Computed values

Within MACE-MPA-0 (machine-learned potential), wurtzite GaSb (space group P6₃mc) (at 0.5 GPa) is found to have a bulk modulus B of 52 GPa. In experiments on GaSb (F-43m) at ambient pressure, the bulk modulus is 56 GPa (polycrystal, 298 K).

A nanosheet of Bi₄SeTe₅ (+1.2% uniaxial strain in its plane, at right angles to a shortest lattice vector) was studied in PBE, where its E_vac − E_VBM equals 5.35 eV.

Pb2Cd4Se3Te3 (space group P3m1) was studied in GLLB-SC, where its directionally averaged hole effective mass (harmonic mean) equals 0.384 mₑ.

Ag₆Cr₂GeF₁₈ (space group P321) was studied in r2SCAN, where its largest single-site spin moment (m_max) equals 2.760 Bohr magnetons.

Ta₅NbC₆ (space group Pmmm) (+1.5% biaxial strain in the (001) plane) was studied in CHGNet 0.3.0 (machine-learned potential), where its strain energy equals 3.980 meV atom⁻¹ and its average in-plane stress (tensile positive) equals 3.822 GPa.

Hf₂Zr₃O₁₀ (space group I4/mmm) (+1% biaxial strain in the (001) plane) was studied in PBEsol, where its V/N equals 10.9 Å^3/atom.

Within MACE-MPA-0 (machine-learned potential), beta-Ge₃N₄ (space group P6₃/m) is found to have a lowest zone-centre optic mode frequency (negative when imaginary) of 106.8 cm⁻¹.

Pb₂STe (space group C2/m) was studied in PBEsol, where its computed smallest valence-to-conduction band gap at the same k-point equals 0.482 eV.

Cs2LiScCl6 (space group R-3m) was studied in r2SCAN, where its cell length a equals 7.309 Å, its c equals 35.96 Å, its density ρ equals 3.177 g/cm3 and its mean NN distance equals 2.734 Å. In experiments on it, a = 7.296, c = 35.989 Å (diffraction).

Within HSE06@PBE, SnGeSi₈C₁₀ (space group Pm) (+3.6% shear strain between [001] and [010]) is found to have a computed smallest valence-to-conduction band gap at the same k-point of 2.015 eV.

Hf3ZrO8 (space group P1) (+0.75% biaxial strain in the (001) plane) was studied in PBE, where its V/N equals 11.5 Å^3/atom.

GaS (space group Fm-3m) was studied in PBE+D3(BJ), where its density ρ equals 4.802 g/cm3, its mean NN distance equals 2.601 Å, its cell length a equals 5.202 Å and its shortest interatomic distance involving Ga equals 2.601 Å. In experiments on GaS (hexagonal, P63/mmc), the density is 3.8 g/cm³ (298 K).

Within SevenNet-0 (machine-learned potential), Cr₂Tl (space group I4/mmm) (+1.5% uniaxial strain along [001], other dimensions held) is found to have a lowest zone-centre optic mode frequency (negative when imaginary) of 79.49 cm⁻¹.

Within CHGNet 0.3.0+D3(BJ) (machine-learned potential), SnO₂ (space group P3₁21) (-0.5% biaxial strain in the (10-10) plane) is found to have a V/N of 13.3 Å^3/atom. Measurements on unstrained SnO2 (P42/mnm) find a volume of 11.91 Å³/atom (diffraction).

Within r2SCAN, HfNb3O8 (space group Immm) (+3.6% biaxial strain in the (010) plane) is found to have a computed band-gap energy of 0.00 eV.

Within PBE0@PBE, Hg₂SO₄ (space group P2/c) (-1% biaxial strain in the (001) plane) is found to have a computed smallest valence-to-conduction band gap at the same k-point of 4.840 eV.

Within PBE, Sr2ZrTiO6 (space group P4/mmm) (at 5 GPa) (remark: without LO-TO splitting) is found to have a highest phonon wavenumber at q = 0 (without LO–TO splitting) of 822 cm⁻¹.

Within PBE, Ga2AlP2As (space group P3m1) is found to have a bulk modulus B of 73 GPa.

Hg₂ZnS₃ (space group P3m1) (on the lattice of Cd2ZnS3) was studied in HSE06, where its computed smallest valence-to-conduction band gap at the same k-point equals 1.005 eV.

Within PBEsol, GaAl2PAs2 (space group P3m1) (+0.5% uniaxial strain along [0001]) is found to have a V/N of 22.1 Å^3/atom.

Within PW91, rock-salt PbS is found to have a V/N of 27.0 Å^3/atom. In the lab, it shows a volume of 26.06 Å³/atom (250 K, diffraction).

LiLaSb₂O₇ (space group I-4m2) was studied in PBEsol (remark: doubtful: the gap is so narrow that the bands may be inverted), where its directionally averaged hole effective mass (harmonic mean) equals 4.089 mₑ.

InAl2BN4 (space group P3m1) was studied in PBE, where its V/N equals 10.7 Å^3/atom.

tetragonal ZrO₂ was studied in PET-OMat-S+D3(BJ) (machine-learned potential), where its bulk modulus B equals 180 GPa. In the lab, ZrO2 (phase not stated) shows a bulk modulus of 212 GPa.

Within PBE+U, CoAl₄O₇ (space group C2/c) is found to have a largest single-site spin moment (m_max) of 2.750 Bohr magnetons.

GeBiTe2 (space group C2/m) was studied in PW91 (remark: doubtful: it includes the strain energy of another functional's geometry), where its formation energy per atom equals -0.01 eV/atom.

tetragonal Sr₃Ru₂O₇ (-1.5% uniaxial strain along [110]) was studied in PBEsol, where its computed band-gap energy equals 0.00 eV.

Within PBE, InAl2Sb3 (space group P3m1) (remark: doubtful: it includes the strain energy of another functional's geometry) is found to have a formation energy per atom of 0.22 eV/atom.

Within PBE+D3(BJ), 2H-NbS₂ (on the lattice of NbSe2) is found to have an electronic density of states near the Fermi level (within about 0.2 eV) of 0.973 states/eV per atom, a direction-averaged ωp of 2.821 eV, an unscreened plasma energy in the basal plane of 3.298 eV, a Drude ħω_p (c-axis component) of 1.457 eV, a directionally averaged resistivity–mean free path product of 15.63 10⁻¹⁶ Ω m² and an in-plane ρλ product of 11.64 10⁻¹⁶ Ω m².

Within PBE, Li₂PdH₄ (space group I4/mmm) (-3% biaxial strain in the (001) plane) (remark: without LO-TO splitting) is found to have a highest phonon wavenumber at q = 0 (without LO–TO splitting) of 1911 cm⁻¹.

CuZnPb₂O₆ (space group R3) was studied in PBE (remark: doubtful), where its electronic density of states near the Fermi level (within about 0.2 eV) equals 0.319 states/eV per atom and its largest single-site spin moment (m_max) equals 0.632 Bohr magnetons.

Within PBEsol, TiWO₅ (space group Amm2) (+3.6% biaxial strain in the (001) plane, other dimensions held) (remark: doubtful: the average over energy may be far from the value at the Fermi level itself, and can even change the other way) is found to have an electronic density of states near the Fermi level (within about 0.2 eV) of 0.083 states/eV per atom.